When cubic HfOSe (P213) is calculated with r²SCAN, the net magnetic moment μ is 0.00 μB/atom.
When Ca4UO5 (R-3m) is calculated with r2SCAN+U, the atomic volume is 14.2 Å3/atom.
We ran r2SCAN+U+rVV10 on orthorhombic manganese aluminum fluoride MnAlF5 (Cmcm) and found that its density is 3.51 g/cc and its decomposition energy ΔEd (compound minus competing phases) is 16 meV per atom. In the lab, MnAlF5 (Ama2) shows a density of 3.52 g/cm³ (pycnometry).
When rhombohedral titanium tungsten molybdenum carbide Ti3W2Mo4C9 (R-3m) is calculated with r²SCAN, the net magnetic moment μ is 0.00 μB/atom.
We ran GGA-PBE on orthorhombic barium gadolinium copper telluride BaGdCuTe3 (Cmcm) and found that its max. atomic moment is 6.89 Bohr magnetons, its magnetization is 0.00 T and its ferromagnetic stabilization energy relative to the lowest competing magnetic order is -4 meV per magnetic atom.
When monoclinic La2BiO3Br3 (C2/m) is calculated with HSE, the calculated VBM–CBM gap is 4.88 eV.
When tetragonal intermetallic MgCoGa5 (P4/mmm) is calculated with r²SCAN, the bulk modulus B0 is 86 GPa.
When tetragonal Cd2GeSe4 (I-4) is calculated with HSEsol, the calculated VBM–CBM gap is 1.87 eV.
When TlInS2 (I-4m2) is calculated with HSEsol, the calculated minimum direct band gap is 2.40 eV, the calculated band gap with SOC is 1.84 eV, the density is 6.29 g/cc and the decomposition energy ΔEd (compound minus competing phases) is 37 meV per atom. In experiments on TlInS2 (C2/c), the band gap is 2.2 eV (indirect). In experiments on TlInS2 (layered, C2/c), the smallest direct gap is 2.58 eV (10 K, absorption and reflection spectroscopy).
When hexagonal bismuth iron oxide BiFeO3 (P63/mmc) is calculated with r2SCAN+U, the bulk modulus B0 is 159 GPa. When BiFeO3 (R3c) is measured, the bulk modulus is 100 GPa (powder, synchrotron XRD in a diamond anvil cell at room temperature).
When orthorhombic copper manganese vanadium oxide CuMnVO4 (Cmcm) is calculated with r²SCAN, the calculated VBM–CBM gap is 1.27 eV.
When Th3Ni3Bi4 (I-43d) (no spin) is calculated with GGA-PBE, the atomic volume is 23.8 Å3/atom.
When monoclinic NbSe2I2 (C2/m) is calculated with r2SCAN+rVV10, the atomic volume is 30.3 Å3/atom.
When ZrPd4Cd3 (Im-3m) is calculated with r²SCAN, the bulk modulus B0 is 135 GPa.
When rhombohedral zinc chloride ZnCl2 (R-3m) is calculated with r²SCAN, the E_form is -1.35 eV per atom. Experimentally, ZnCl2 (tetragonal) has a formation enthalpy of -1.434 eV/atom (298 K).
When monoclinic potassium silver iron iodide K2AgFeI6 (P21/c) is calculated with HSE, the HSE06 band gap is 1.34 eV.
When Bi2Fe4O9 (Pbam) is calculated with r²SCAN, the atomic volume is 13.6 Å3/atom. Experimentally, Bi2Fe4O9 (Pbam) has a volume of 13.34 Å³/atom (diffraction).
When MgGeO3 ilmenite is calculated with r2SCANh, the calculated VBM–CBM gap is 5.92 eV. In experiments on MgGeO3 (Pbca), the optical gap is 5.68 eV (polycrystal, 295 K, diffuse reflectance).
We ran r²SCAN on tetragonal lithium manganese selenide LiMn3Se4 (I-42m) and found that its density is 4.19 g/cc, its decomposition energy ΔEd (compound minus competing phases) is 53 meV per atom, its cohesive energy Ec is 3.60 eV per atom and its N(EF) is 0.26 per eV per atom.
When orthorhombic titanium nickel hydride TiNiH3 (Cmcm) is calculated with r²SCAN, the net magnetic moment μ is 0.00 μB/atom.
We ran GGA-PBE on triclinic copper titanium fluoride CuTiF6 (P-1) and found that its calculated VBM–CBM gap is 0.53 eV.
We ran r2SCAN+U on orthorhombic NiFeSiO4 (Imma) and found that its calculated minimum direct band gap is 1.93 eV.
We ran HSE on full-Heusler Fe2TiSi and found that its calculated minimum direct band gap is 2.11 eV. Experiment gives Fe2TiSi (full Heusler L2_1, Fm-3m) a band gap of 0.4 eV (film, 300 K, optical absorption).
When monoclinic Cd2P3I (C2/c) is calculated with HSE, the calculated VBM–CBM gap is 1.80 eV. In experiments on Cd2P3I (C2/c), the band gap is 1.74 eV (powder).
When tetragonal RbPbBrCl2 (P4/mbm) is calculated with HSE, the calculated minimum direct band gap is 2.65 eV.
When YNi3Be (Pm-3m) is calculated with r²SCAN, the atomic volume is 13.4 Å3/atom.
We ran GGA-PBE on cubic intermetallic Ba3Ir4Sn4 (I-43m) and found that its calculated VBM–CBM gap is 0.00 eV.
We ran r²SCAN on Na2C2 (P42/mnm) and found that its density is 1.56 g/cc and its decomposition energy ΔEd (compound minus competing phases) is 171 meV per atom. Experiment gives Na2C2 (I41/acd) a density of 1.575 g/cm³ (288 K).
We ran r²SCAN on orthorhombic vanadium iron boride VFe2B2 (Pmm2) and found that its atomic volume is 9.3 Å3/atom.
We ran r²SCAN on trigonal samarium zinc arsenide SmZn4As4 (P-3m1) and found that its density is 6.05 g/cc, its decomposition energy ΔEd (compound minus competing phases) is 30 meV per atom and its N(EF) is 0.23 per eV per atom.
We ran r2SCAN+rVV10 on orthorhombic TlPS3 (Immm) and found that its E_form is -0.42 eV per atom.
When (HNO3)2(Cl2) (P-1) is calculated with r2SCAN+D4, the E_form is -0.40 eV per atom.